Computed values

With HSE06@PBE, we obtain for a neutral O vacancy (3-fold site) in YNbO₄ (yttrium orthoniobate) (space group P2/c) (calculated in a cell of 24 atoms) a theoretical largest gap near E_F of 3.643 eV and a theoretical gap between the highest occupied and lowest unoccupied levels of 1.687 eV. Experimentally, undoped YNbO4 (monoclinic fergusonite, C2/c) has a band gap of 4.55 eV (powder, UV-vis diffuse reflectance).

With DFT-LDA, we obtain for Hf₃S₄Se₂ (space group P3̄m1) a theoretical largest gap near E_F of 0.438 eV and a theoretical gap between the highest occupied and lowest unoccupied levels of 0.438 eV.